Simulation summary

Compound	Space group	System	Theory	Remark	Result	experiment
monoclinic GaTe	C2/m	-	PBE+D3(BJ)	-	direction-averaged hole mass mh (harmonic mean) 0.243 m0	hole mass 0.6 m_e (single crystal, density-of-states mass from a fit to Hall data)
rhombohedral KNbO3	R3m	Na substituting for K, 1 in 7	PET-OMat-S (machine-learned potential)	-	substitutional energy 0.2 eV	-
(11-20) CdZnS2 surface	P3m1, #156	film thickness 8.0 Å	PBEsol	doubtful: it includes the strain energy of another functional's geometry	specific surface energy 0.4 J m-2	-
PbSnSSe	R3m	(11-20) surface, 8.5 Å film	optB88-vdW	-	EA 3.7 eV	-
ZrTiN2	R-3m	neutral Ti-on-Zr antisite, 28-atom cell, from the pure elements	LDA	doubtful: it includes the strain energy of another functional's geometry	formation energy E_f 0.3 eV	-
RhCo	R-3m	(10-11) surface, 4.5 Å film	r2SCAN	doubtful	electron work function 4.8 eV	-
Ga4TeSeS2	P3m1, #156	Si_Ga center (site 4 of 4), on 1 of 16 sublattice sites	vdW-DF-C09	doubtful	total magnetic moment per cell 0.099 μB; maximum local spin moment 0.016 μB	-
ScGaAl2N4	Pmm2, #25	Cd_Al center (site 3 of 4), with 25% cadmium	WC	-	calculated E_LUMO − E_HOMO 0.000 eV	-